DFT results

| Crystal | Space group | Functional | Result | expt. |
|---|---|---|---|---|
| Lu2CuB4O10 | P2_1/c | r²SCAN+U | volume 8.8 Å³ per atom | volume = 8.85 Å³/atom (diffraction) |
| KCoRuCl6 | C2 | r²SCAN+U+rVV10 shifted to the HSE06 gap | theoretical onset above band gap 0.12 eV; onset of direct absorption at 10 per μm 3.69 eV; direct absorption at 589 nm 0.049 per μm; efficiency of an ideal solar cell 0.5 μm thick by direct absorption 9.9 % | - |